Compound; Symmetry; Case; Method; Calculated largest spacing between adjacent energy levels near the Fermi level [eV]; Calculated HOMO-LUMO energy gap ΔEHL [eV]; lab value
tungsten molybdenum sulfide W3MoS8; P-6m2; substitutional In impurity at the W site (In_W) (site 2 of 2), 1 in 12; r2SCAN+D3(BJ); 0.214; 0.000; Mo0.25W0.75S2 (alloy, P63/mmc): band gap = 2.27 eV (1 layer, 300 K, scanning tunnelling spectroscopy)